With PET-MAD-S 1.6 (machine-learned potential), we obtain for Ge5C7 in Cm an incompressibility of 148 GPa.
Calculations on Hg2PbS2Se in I-4m2 with DFT-PBE yield an effective mass of electrons of 0.30 mₑ.
With vdW-DF-cx, we obtain for MgSnO2 in P3m1 (on the lattice of MgZnO2) a calculated energy gap of 0.0 eV.
With Stillinger-Weber (force field), we obtain for Cd4SeTe3 in Pmm2 an average volume per atom of 32 Å3/atom.
With PBE+U, we obtain for Sr5MoV4O15 in C2/m a magnetization M of 0.2 μ_B/atom.
With PET-OMat-S (machine-learned potential), we obtain for Ge8Si7C in Cm a lowest zone-center optical phonon frequency (negative if imaginary) of 62.37 1/cm.
With GW (G0W0 from PBEsol), we obtain for B5AlN6 in R3 (+2% [0001] uniaxial strain) a calculated energy gap of 6.7 eV.
Calculations on Hf3ZrS4Se4 in P3m1 ((0001) in-plane biaxial strain of +0.8%) with DFT-PBE yield a harmonic mean of the directional hole effective masses of 0.342 mₑ.
Calculations on ordered Ta0.25Nb0.75N in P-6m2 (-0.75% [0001] uniaxial strain) with DFT-PBEsol yield a unit-cell parameter a of 5.871 angstrom, a length of lattice vector c of 2.838 angstrom, a ρ_calc of 10.11 g/cm³, a mean NN distance of 2.201 angstrom, a distance from nitrogen to the closest atom in its first coordination shell of 2.195 angstrom and a longest center-to-vertex distance in the N coordination polyhedron of 2.219 angstrom.
Calculations on HgNiO2 in R-3m with LAK (remark: doubtful: it includes the strain energy of another functional's geometry) yield a ΔH_f of -0.7 eV atom⁻¹.
Calculations on WCrGe2Si2 in Amm2 (-1% biaxial strain in the (100) plane) with DFT-PBE yield an energy relative to the unstrained structure of 4.052 meV per atom and an average in-plane stress (σ_xx + σ_yy)/2 (tensile > 0) of -4.689 GPa.
With DFT-PBE, we obtain for LaFe2TiO6 in P3m1 (on the lattice of LaLu2TiO6) a mean NN distance of 2.077 angstrom and a mean radius of the first coordination shell around the iron site of 2.184 angstrom.
Calculations on ZnHg3SeTe3 in P4/mmm with DFT-PBEsol yield a ρ_calc of 9.292 g/cm³, a mean NN distance of 2.926 angstrom, a unit-cell parameter a of 5.853 angstrom, a length of lattice vector c of 5.890 angstrom and an average distance from the Zn site to its 6 nearest neighbors of 2.933 angstrom.
With MACE-MPA-0 (machine-learned potential), we obtain for SnSi2Ge3 in I-4m2 a polycrystalline shear modulus in the Voigt-Reuss-Hill approximation of 28.15 GPa, a Hill-averaged Young's modulus of 73.61 GPa, a C11 of 106.8 GPa, a C12 of 35.68 GPa, a C13 of 50.70 GPa and a C33 of 86.40 GPa.
Calculations on ZnSe in P6_3/mmc with DFT-r2SCAN yield an average volume per atom of 19 Å3/atom. Measurements on ZnSe (F-43m) find a volume of 22.76 Å³/atom (diffraction).
With DFT-PBE, we obtain for Co3IrSi8 in Cmmm (remark: doubtful: it includes the strain energy of another functional's geometry) a ΔH_f of -0.4 eV atom⁻¹.
Calculations on EuGa2S2Se2 in Pm with PET-OMat-S (machine-learned potential) yield a polycrystalline shear modulus in the Voigt-Reuss-Hill approximation of 19.23 GPa and a Hill-averaged Young's modulus of 47.96 GPa.
Calculations on BiYO2Te in I4mm (+2.4% [100] uniaxial strain) with PET-OMat-S+D3(BJ) (machine-learned potential) yield an energy relative to the unstrained structure of 7.808 meV per atom and a tension-positive uniaxial stress of 4.383 GPa.
With PET-OMat-S (machine-learned potential), we obtain for CoNi3Si8 in P4/mmm (sheared by +3.38% between the [110] and [001] axes) an energy relative to the unstrained structure of 2.853 meV per atom and a shearing stress of 2.030 GPa.
Calculations on tetragonal PbTiO3 ((001) in-plane biaxial strain of +2%) with DFT (LDA) yield an average volume per atom of 12 Å3/atom. As measured, unstrained PbTiO3 (P4mm) has a volume of 12.66 Å³/atom (90 K, diffraction).
With DFT-PBEsol, we obtain for PdSi in P2_13 (in the unit cell of CoSi) a mean NN distance of 2.343 angstrom and an average distance from the Pd site to its 13 nearest neighbors of 2.523 angstrom.
With DFT (LDA), we obtain for rock-salt SrS in Fm-3m an incompressibility of 60 GPa. Experimentally, it has a bulk modulus of 58 GPa (powder).
Calculations on Mg2CdZn3O6 in Cm ((001) in-plane biaxial strain of +1%) with DFT-PBEsol yield a longest center-to-vertex distance in the Cd coordination polyhedron of 2.166 angstrom and a strain perpendicular to the (001) plane of -1.547 %.
Calculations on GaAlNP in Pmm2 with WC (remark: doubtful) yield a near-Fermi-level density of states (DOS, window half-width ≈ 0.2 eV) of 0.042 states/eV per atom.
Calculations on LiSbSe2 in R-3m with DFT-PBE yield a calculated energy gap of 0.6 eV.
Calculations on Cr3Te4 in C2/m ((010) in-plane biaxial strain of -1%) with PET-OMat-S (machine-learned potential) yield an energy relative to the unstrained structure of 1.287 meV per atom and an average in-plane stress (σ_xx + σ_yy)/2 (tensile > 0) of -0.804 GPa.
Calculations on ErTlSe2 in R-3m with PW91 yield a magnetization M of 0.7 μ_B/atom.
Calculations on PtZnSi in F-43m (on the lattice of PtCdSi) with DFT-r2SCAN yield a near-Fermi-level density of states (DOS, window half-width ≈ 0.2 eV) of 0.425 states/eV per atom and a mean Fermi speed of 9.544 10⁵ m/s.
With HSE06@PBE, we obtain for a two-dimensional (2D) nanosheet of In3Al2GaSe6 (in the unit cell of In3Al2GaS6) (remark: doubtful) an ionization potential of 6.0 eV.
Calculations on ordered Sn0.5Si0.5O2 in R-3m with MACE-MPA-0 (machine-learned potential) yield an incompressibility of 91 GPa.
Calculations on PbPdO2 in Imma with SevenNet-l3i5 (machine-learned potential) yield an average volume per atom of 16 Å3/atom. In the lab, it shows a volume of 15.05 Å³/atom (diffraction).
Calculations on SnC5 in P3m1 with optB88-vdW yield a near-Fermi-level density of states (DOS, window half-width ≈ 0.2 eV) of 0.189 states/eV per atom.